Calculated properties

Task: estimate the r2SCAN+rVV10 result for Sr3GeO (Imma).
Answer: quadrupole coupling size (O) 0.165 MHz and highest NQR line (O) 0.048 MHz

Q: What does r2SCAN+rVV10 give for Rb3Sr2NpS6 (C2/m)?
A: The electron density of states mass is 5.1 m_e, the effective density of conduction states at 300 K is 2.9e+20 per cm³, the distance to the next conduction band of its spin is 0.00 eV, the hole mass is 7.8 m_e, the hole density of states mass is 7.5 m_e and the effective density of valence states at 300 K is 5.2e+20 per cm³.

Q: What does r2SCAN meta-GGA give for Ca2Zn3Si (Fmmm)?
A: The width of hyperbolic range is 0.00 eV and the mean interband ε2 from 800 to 2500 nm is 35.

Task: estimate the r2SCAN+rVV10 shifted to the HSE06 gap result for C13H10N2O8 (P-1).
Answer: onset of direct absorption at 1 per μm 3.99 eV, calculated onset above band gap 0.08 eV, onset of direct absorption at 10 per μm 4.24 eV, direct absorption at 589 nm 0.00 per μm and efficiency of an ideal solar cell 0.5 μm thick by direct absorption 0.0 %

Task: estimate the r2SCAN meta-GGA result for Rb2Zn(SO4)2·6H2O (P21/c).
Answer: r2SCAN gap without the coupling 5.61 eV

Q: What does r2SCAN+U give for ordered Sr0.5Ca0.5MnO3 (Cmmm)?
A: The electron density of states mass is 2.4 m_e, the effective density of conduction states at 300 K is 9.3e+19 per cm³, the distance to the next conduction band of its spin is 0.00 eV, the hole mass is 1.5 m_e, the hole density of states mass is 2.6 m_e and the effective density of valence states at 300 K is 1.1e+20 per cm³.

Q: What does r2SCAN meta-GGA give for BaSr4Al5Sn (P-6m2)?
A: The reflectance (450 nm) is 49 %, the reflectance (550 nm) is 54 %, the reflectance (633 nm) is 52 % and the reflectance (650 nm) is 51 %.

Q: What does r2SCAN+rVV10 give for Cs2AgPdBr5 (P4/mmm)?
A: The distance to the next valence band is 0.44 eV.

Q: What does r2SCAN+rVV10 give for Ba4InI2Br (P2/m)?
A: The states at Fermi level with spin-orbit coupling is 0.36 per eV per atom.

Task: estimate the r2SCAN+rVV10 result for C15H12BrFN2O4 (P1).
Answer: volume 10 Å³/atom
Experimentally, it has a volume of 10.53 Å³/atom (100 K, diffraction).

Q: What does r2SCAN meta-GGA give for RbNb3O8 (Pmmn)?
A: The mean electron effective mass is 1.10 m_e.

Task: estimate the r2SCAN meta-GGA result for SrPd2InSn (P21/m).
Answer: width of hyperbolic range 0.00 eV and mean interband ε2 from 800 to 2500 nm 35

Task: estimate the r2SCAN meta-GGA result for Zr4AgAu3 (P4mm).
Answer: states at Fermi level with spin-orbit coupling 0.52 per eV per atom

Q: What does r2SCAN meta-GGA give for Sc2NiCuGa4 (Amm2)?
A: The colour CIELAB (L*) is 78, the colour CIELAB (a*) is 2, the colour CIELAB (b*) is 3 and the colour CIELAB (C*) is 4.

Task: estimate the r2SCAN meta-GGA result for CrNi2Pd (P4/mmm).
Answer: log moment slope with log volume 1.40 and hydrostatic bulk modulus 174 GPa

Task: estimate the r2SCAN meta-GGA result for La2W2Si2C (C2/m).
Answer: plasma frequency 2.32 eV, rms Fermi velocity 4.08 ×10⁵ m/s, resistivity times mean free path 39.9 ×10⁻¹⁶ Ω m², lowest plasma frequency 2.13 eV, highest plasma frequency 2.54 eV and resistivity times mean free path along best axis 33.7 ×10⁻¹⁶ Ω m²

Task: estimate the r2SCAN+U result for BaNiF5 (Immm).
Answer: net magnetic moment 0.0 μB/atom

Task: estimate the r2SCAN+U+rVV10 result for HgNpVI6 (P312).
Answer: volume 44 Å³/atom

Q: What does r2SCAN meta-GGA give for Hf2AgN (Cmcm)?
A: The interband ε2 (0.5 eV) is 42, the interband ε2 (0.75 eV) is 34, the interband ε2 (1 eV) is 30, the interband ε2 (1.25 eV) is 27, the interband ε2 (1.5 eV) is 29 and the interband ε2 (2 eV) is 22.

Task: estimate the r2SCAN+rVV10 result for Ca8AuBi5 (I-4).
Answer: nearest neighbours (Ca–Bi) 3.17 Å and nearest neighbours (Ca–Au) 3.21 Å

Task: estimate the r2SCAN+rVV10 result for Ba7Bi2SbO2 (I4/mmm).
Answer: elastic constant (C11) 71.6 GPa, elastic constant (C12) 25.3 GPa, elastic constant (C13) 26.2 GPa, elastic constant (C33) 51.2 GPa, elastic constant (C44) 18.3 GPa and elastic constant (C66) 24.3 GPa

Q: What does r2SCAN+rVV10 give for ordered Rb0.5K1.5NpSe3 (C2/m)?
A: The sizes of spin moments (with spin-orbit coupling, Np) is 2.83 μB.

Task: estimate the r2SCAN meta-GGA result for EuCuSb (P63/mmc).
Answer: resistivity times mean free path along worst axis 208 ×10⁻¹⁶ Ω m² and spin polarisation of current 87 %

Task: estimate the r2SCAN meta-GGA result for ScCuAl5 (P4/mmm).
Answer: field gradient Vzz (Sc) -0.43 ×10²¹ V/m², field gradient's asymmetry (Sc) 0.00, quadrupole coupling size (Sc) 2.31 MHz, highest NQR line (Sc) 0.496 MHz, field gradient Vzz (Cu) 0.77 ×10²¹ V/m² and field gradient's asymmetry (Cu) 0.00

Task: estimate the r2SCAN+U result for NaFeF6 (P42nm).
Answer: electron density of states mass 9.3 m_e, effective density of conduction states at 300 K 7.1e+20 per cm³, distance to the next conduction band of its spin 0.00 eV, distance to the conduction bottom of the other spin 0.26 eV, hole mass 12 m_e and hole density of states mass 5.8 m_e

Q: What does r2SCAN shifted to the HSE06 gap give for La2Cu2O5 (C2/m)?
A: The calculated onset above band gap is 0.31 eV, the onset of direct absorption at 10 per μm is 3.26 eV, the direct absorption at 589 nm is 0.00 per μm and the efficiency of an ideal solar cell 0.5 μm thick by direct absorption is 2.2 %.

Q: What does r2SCAN meta-GGA give for HfRhCuIn (F-43m)?
A: The bulk modulus is 161 GPa.

Task: estimate the r2SCAN meta-GGA result for Rh3Pd2Ga3 (Immm).
Answer: electrons per atom (filled shells, Ga 4p) 2.0 and band centre from the Fermi level (filled shells, Ga 4p) -4.26 eV

Task: estimate the r2SCAN meta-GGA result for Y5Zn2Bi (I4/mcm).
Answer: net spin moment (with spin-orbit coupling) 0.35 μB per formula unit

Task: estimate the r2SCAN meta-GGA result for Tl2ZrW3O12 (C2).
Answer: hole mass (at 2° from a) 1.6 m_e, hole mass (along b) 4.8 m_e and hole mass (at 2° from the normal to the ab plane) 22 m_e

Task: estimate the r2SCAN meta-GGA result for TiNb6Pt (Amm2).
Answer: interband ε2 (0.5 eV) 124, interband ε2 (0.75 eV) 86, interband ε2 (1 eV) 76, interband ε2 (1.25 eV) 51, interband ε2 (1.5 eV) 38 and interband ε2 (2 eV) 25

Task: estimate the r2SCAN+rVV10 result for NaSrAg2Te4 (I4mm).
Answer: width of hyperbolic range 1.71 eV and mean interband ε2 from 800 to 2500 nm 4.6